Simulation summary

rhombohedral SnSb2Se2Te2 (R-3m, rhombohedral), under biaxial strain of -0.8% in the (0001) plane; LDA; calculated band gap 0.00 eV
low quartz (SiO2); non-SCC DFTB (tight binding); volume 12.3 Å³/atom; vs expt.: volume = 12.62 Å³/atom (diffraction)
orthorhombic ordered Sn0.2Si0.8C (Imm2, orthorhombic), under biaxial strain of +1% in the (001) plane; mBJ (remark: doubtful); mean electron effective mass 0.36 m_e
VMo3Te2S6 (Pm), -0.8% uniaxial strain along [100]; LDA; density of states within about 0.4 eV of the Fermi level 0.374 states/eV per atom; energy relative to the unstrained cell 0.496 meV/atom; uniaxial stress, positive in tension -1.332 GPa